Computed values

According to r2SCAN0, SrCaSn₂N₄ [P4mm, tetragonal] has a calculated E_gap of 2.7 eV.
According to HSE06, Mg₂HfO₄ [C2/m, monoclinic] has a calculated E_gap of 5.6 eV.
At the HSE06 level, KSbO₂ [C2/c, monoclinic] shows a calculated E_gap of 3.0 eV.
At the r2SCAN level, MgHg6Te7 [R3m] (+0.8% uniaxial strain along [0001]) shows a calculated E_gap of 0.0 eV.
At the TASK level, NaLi2MoF6 [R-3] (+1.5% uniaxial strain along [0001]) shows a calculated E_gap of 3.7 eV.
At the PBEsol level, GaBP₂ [P4̄m2, tetragonal] (under uniaxial strain of +0.8% in the [100] direction) shows a calculated E_gap of 0.2 eV.
According to HSE06, CaO₂ (calcium peroxide) [Cmcm, orthorhombic] (using the SrO₂ cell parameters) has a calculated E_gap of 4.2 eV.
According to PBEsol, Al₂B₃N₅ [Imm2, orthorhombic] (under biaxial strain of +1% in the (001) plane) has a calculated E_gap of 3.0 eV.
At the HSE06 level, MgCd₃STe₃ [Amm2, orthorhombic] shows a calculated E_gap of 1.5 eV.
According to HISS, Hg₂ZnSeTe₂ [I4̄m2, tetragonal] has a calculated E_gap of 0.8 eV.
According to optPBE-vdW, PtSSe [C2/m] (-1.2% biaxial strain in the (100) plane) has a calculated E_gap of 0.8 eV.
At the HSE06 level, SrTiSi2O7 [Cmcm] (-0.75% uniaxial strain along [001]) shows a calculated E_gap of 5.8 eV.
At the HSE06 level, MgSn2Sb2 [Cmc21] shows a calculated E_gap of 0.0 eV.
At the OFR2 level, Ti₄RhCu [Cmmm, orthorhombic] shows a calculated E_gap of 0.0 eV.
Experiment gives unstrained MgTe (phase not stated) a band gap of 3.6 eV. According to PBEsol, rock salt magnesium telluride (under biaxial strain of +1.5% in the (111) plane) has a calculated E_gap of 0.3 eV.
According to HSE06, CsKCd2P2 [P-3m1] has a calculated E_gap of 0.9 eV.
At the BEEF-vdW level, Rb₂SnF₂Cl₄ [C2/m, monoclinic] (using the Rb₂GeF₂Cl₄ cell parameters) shows a calculated E_gap of 3.1 eV.
According to r2SCAN, YHSSe [P21/m] has a calculated E_gap of 2.1 eV.
Measurements on unstrained HfSe2 (1T octahedral layered, P-3m1) find a band gap of 1.13 eV. At the TPSSh level, 1T-HfSe2 [P-3m1] (+1% uniaxial strain along [0001], other dimensions held) shows a calculated E_gap of 1.0 eV.
According to WC, SrV₂O₆ (strontium metavanadate) [C2/m, monoclinic] ((010) plane strained biaxially by +2.4%, remaining dimensions unchanged) has a calculated E_gap of 2.7 eV.
At the HSE06 level, Ba2Li3Al [Cm] (on the lattice of Ba2Zn3Al) shows a calculated E_gap of 0.0 eV.
According to HSE06, MgCd₃SSe₃ [R3m, rhombohedral] has a calculated E_gap of 1.8 eV.
At the DSH level, spinel ZnGa2O4 [Fd-3m] shows a calculated E_gap of 5.8 eV.
According to LDA, Ti2NbV2Fe [C2/m] (-1.5% biaxial strain in the (100) plane) has a calculated E_gap of 0.0 eV.
At the HSE06 level, Cd₃STe₂ [Cmc2₁, orthorhombic] shows a calculated E_gap of 1.7 eV.
According to r2SCAN+SOC, Sr2PtAl [R3m] (-2% uniaxial strain along [11-20]) has a calculated E_gap of 0.0 eV.
At the PBEsol level, AuZn₅ [P6̄2m, hexagonal] (at p = 2.5 GPa) shows a calculated E_gap of 0.0 eV.
In experiments on unstrained Nb2O5 (amorphous), the band gap is 3.4 eV. At the HISS level, R-Nb2O5 [C2/m] (-2% uniaxial strain along [001]) shows a calculated E_gap of 4.3 eV.
At the HISS+SOC level, Mg2BiPO6 [Cmcm] shows a calculated E_gap of 5.2 eV.
According to HSE06, BaSrAuGe [R3m, rhombohedral] has a calculated E_gap of 0.0 eV.
According to SCAN, PtAl₇ [C2/m, monoclinic] has a calculated E_gap of 0.0 eV.
In the lab, BaSbO3 (breathing-distorted cubic perovskite, Fm-3m) shows a smallest direct gap of 2.54 eV (powder, 300 K, diffuse reflectance spectroscopy). According to MS2, BaSbO₃ [R3̄, rhombohedral] has a calculated E_gap of 0.9 eV.